In experiments on Pt (Fm-3m), the volume is 15.09 Å³/atom (diffraction). Within GFN1-xTB (tight binding), face-centered cubic Pt is found to have a volume of 17.3 Å³/atom.